r2SCAN gives φ-In2Ag (-1.5% biaxial strain parallel to (110)) a lattice constant a of 6.883 angstrom, a cell length c of 5.650 angstrom, a mass density of 8.382 g/cm3, a ⟨dNN⟩ of 2.917 angstrom, a shortest center-to-vertex distance in the Ag coordination polyhedron of 2.825 angstrom and a first-shell Ag bond distance (max.) of 2.988 angstrom. In experiments on unstrained In2Ag (CuAl2 type, I4/mcm), a = 6.883, c = 5.615 Å.
r2SCAN predicts that β-Y2Si2O7 (C2/m) (-0.75% biaxial strain in the (100) plane) has a lattice constant a of 6.917 angstrom, a lattice parameter b of 8.924 angstrom, a cell length c of 4.697 angstrom, a mass density of 4.042 g/cm3, a ⟨dNN⟩ of 1.737 angstrom and a shortest center-to-vertex distance in the O coordination polyhedron of 1.618 angstrom. In experiments on Y2Si2O7 (C2/m), a = 6.873, b = 8.97, c = 4.718 Å (298 K, on the paper's own axes). In experiments on unstrained Y2Si2O7 (β, C2/m), the density is 4.02 g/cm³ (theoretical (X-ray) density).
PBEsol gives Na3KS4O10 (No. 6) (remark: doubtful) a lattice constant a of 6.198 angstrom, a cell length c of 8.538 angstrom and a conventional-cell β of 103.9 deg.
HSE06 gives Pb2Sn2Se2TeS (Cm) (-1.6% uniaxial strain along [010]) (remark: doubtful: the cells may differ in a second way, such as a distortion that only some of them made, so their differences needn't come from the stated change) a lattice constant a of 14.47 angstrom, a cell length c of 7.627 angstrom, a mass density of 6.953 g/cm3, a ⟨dNN⟩ of 2.900 angstrom, a shortest center-to-vertex distance in the Te coordination polyhedron of 3.017 angstrom and a first-shell Te bond distance (max.) of 3.317 angstrom.
r2SCAN gives SrCa2Ga (P4/mmm) a lattice constant a of 3.784 angstrom, a cell length c of 10.04 angstrom, a mass density of 2.743 g/cm3 and a ⟨dNN⟩ of 3.341 angstrom.
r2SCAN gives MgKSbCl6 (No. 149) a lattice constant a of 6.728 angstrom, a cell length c of 6.821 angstrom, a mass density of 2.471 g/cm3 and a ⟨dNN⟩ of 2.604 angstrom.
HSE06 gives MgBaB2O5 (No. 5) a lattice constant a of 6.373 angstrom, a lattice parameter b of 9.223 angstrom, a cell length c of 4.110 angstrom, a mass density of 3.652 g/cm3, a ⟨dNN⟩ of 1.578 angstrom and a conventional-cell β of 97.63 deg.
r2SCAN gives In2Te (R-3m) (at 2 GPa) a lattice constant a of 4.207 angstrom, a cell length c of 34.39 angstrom, a mass density of 6.752 g/cm3, a ⟨dNN⟩ of 3.065 angstrom, a shortest center-to-vertex distance in the In coordination polyhedron of 3.037 angstrom and a first-shell In bond distance (max.) of 3.142 angstrom. In experiments on In2Te (phase not stated) at ambient pressure, the density is 6.47 g/cm³.
r2SCAN predicts that SnMg2GeP4 (No. 82) has a lattice constant a of 5.827 angstrom, a cell length c of 11.09 angstrom, a mass density of 3.211 g/cm3, a ⟨dNN⟩ of 2.411 angstrom and a mean bond length at the P site for 4-fold coordination of 2.486 angstrom.
PBEsol predicts that SnAg2GeBr6 (No. 146) has a lattice constant a of 7.153 angstrom, a cell length c of 19.50 angstrom, a mass density of 5.110 g/cm3 and a ⟨dNN⟩ of 2.736 angstrom.
r2SCAN predicts that cubic Laves phase Co2Zr has a lattice constant a of 6.840 angstrom, a mass density of 8.679 g/cm3, a ⟨dNN⟩ of 2.558 angstrom, a shortest center-to-vertex distance in the Co coordination polyhedron of 2.418 angstrom and a first-shell Co bond distance (max.) of 2.418 angstrom. When it is measured, a = 6.96 Å (polycrystal, X-ray diffraction at room temperature) and the density is 8.46 g/cm³.
r2SCAN gives gurimite (V2Ba3O8) (uniaxially strained by +1.5% along [1-100]) a lattice constant a of 5.847 angstrom, a cell length c of 21.28 angstrom, a mass density of 5.127 g/cm3, a ⟨dNN⟩ of 1.928 angstrom, a shortest center-to-vertex distance in the Ba coordination polyhedron of 2.608 angstrom and a first-shell Ba bond distance (max.) of 2.990 angstrom. In the lab, unstrained V2Ba3O8 (R-3m) shows a density of 5.14 g/cm³. In the lab, unstrained V2Ba3O8 (R-3m) shows a = 5.773, c = 21.339 Å (diffraction).
r2SCAN predicts that B2 AlIr (No. 221) has a lattice constant a of 2.993 angstrom, a mass density of 13.58 g/cm3 and a ⟨dNN⟩ of 2.592 angstrom. In experiments on it, a = 2.977 Å (B2) and the density is 13.709 g/cm³ (X-ray).
r2SCAN gives Mg2Si (Fm-3m) (at 6 GPa) a lattice constant a of 6.150 angstrom, a mass density of 2.190 g/cm3, a ⟨dNN⟩ of 2.663 angstrom, a shortest center-to-vertex distance in the Si coordination polyhedron of 2.663 angstrom, a first-shell Si bond distance (max.) of 2.663 angstrom and a relative volume change of -8.214 %. In experiments on Mg2Si (antifluorite, Fm-3m) at ambient pressure, the density is 1.99 g/cm³. In experiments on Mg2Si (β, cubic, Fm-3m) at ambient pressure, a = 6.39 Å (precipitate phase in Al-Mg-Si alloys).
PBEsol predicts that beta-NaS (P63/mmc) (+2% biaxial strain in the (0001) plane) has a lattice constant a of 4.545 angstrom, a cell length c of 9.947 angstrom, a mass density of 2.055 g/cm3, a ⟨dNN⟩ of 2.532 angstrom, a shortest center-to-vertex distance in the S coordination polyhedron of 2.157 angstrom and a first-shell S bond distance (max.) of 2.157 angstrom. When unstrained NaS (β, Li2O2 type, P63/mmc) is measured, the density is 2.05 g/cm³. When unstrained NaS (P63/mmc) is measured, a = 4.494, c = 10.228 Å (X-ray rotation and powder photographs).
r2SCAN gives TiNa2Cs2Te4 (No. 21) a lattice constant a of 7.251 angstrom, a lattice parameter b of 15.04 angstrom, a cell length c of 7.144 angstrom, a mass density of 3.709 g/cm3, a ⟨dNN⟩ of 3.021 angstrom and a mean bond length at the Cs site for 14-fold coordination of 4.362 angstrom.
r2SCAN predicts that InTlThF6 (No. 174) (+3% biaxial strain parallel to (0001)) has a lattice constant a of 7.059 angstrom, a cell length c of 3.788 angstrom, a mass density of 6.758 g/cm3, a ⟨dNN⟩ of 2.469 angstrom, a shortest center-to-vertex distance in the In coordination polyhedron of 2.816 angstrom and a first-shell In bond distance (max.) of 3.076 angstrom.
HSE06 predicts that SnBe2GeP4 (No. 82) (-1% biaxial strain parallel to (001)) has a lattice constant a of 5.231 angstrom, a cell length c of 10.70 angstrom, a mass density of 3.780 g/cm3, a ⟨dNN⟩ of 2.225 angstrom, a shortest center-to-vertex distance in the Be coordination polyhedron of 2.160 angstrom and a first-shell Be bond distance (max.) of 2.185 angstrom.
r²SCAN+rVV10 gives Sn3Ge3Se2Te4 (No. 8) (at p = 3 GPa) a lattice constant a of 21.66 angstrom, a lattice parameter b of 4.174 angstrom, a cell length c of 7.384 angstrom, a mass density of 6.540 g/cm3, a ⟨dNN⟩ of 2.836 angstrom and a shortest center-to-vertex distance in the Ge coordination polyhedron of 2.815 angstrom.
r2SCAN gives CdBeSSe (Pmn21) (+1.6% biaxial strain in the (001) plane) a lattice constant a of 3.914 angstrom, a lattice parameter b of 6.969 angstrom, a cell length c of 6.249 angstrom, a mass density of 4.529 g/cm3, a ⟨dNN⟩ of 2.251 angstrom and a shortest center-to-vertex distance in the Be coordination polyhedron of 2.090 angstrom.
r2SCAN gives ZB InP a lattice constant a of 5.907 angstrom, a mass density of 4.699 g/cm3, a ⟨dNN⟩ of 2.558 angstrom, a shortest center-to-vertex distance in the In coordination polyhedron of 2.558 angstrom and a first-shell In bond distance (max.) of 2.558 angstrom. Experiment gives it a = 5.869 Å (sphalerite, 291.15 K) and a density of 4.78 g/cm³ (zincblende).
r2SCAN predicts that SrPtSiGe2 (Fmm2) has a lattice constant a of 6.308 angstrom, a lattice parameter b of 6.313 angstrom, a cell length c of 9.961 angstrom, a mass density of 7.636 g/cm3, a ⟨dNN⟩ of 2.619 angstrom and a mean bond length at the Ge site for 4-fold coordination of 2.586 angstrom.
r2SCAN gives Li2Ga2Se3Te (C2) a lattice constant a of 12.49 angstrom, a lattice parameter b of 5.940 angstrom, a cell length c of 6.062 angstrom, a mass density of 4.317 g/cm3, a ⟨dNN⟩ of 2.475 angstrom and a conventional-cell β of 117.6 deg.
HSE06 predicts that HgCd3S2Se2 (No. 160) has a lattice constant a of 4.258 angstrom, a cell length c of 41.76 angstrom, a mass density of 5.774 g/cm3, a ⟨dNN⟩ of 2.582 angstrom, a shortest center-to-vertex distance in the Cd coordination polyhedron of 2.550 angstrom and a first-shell Cd bond distance (max.) of 2.664 angstrom.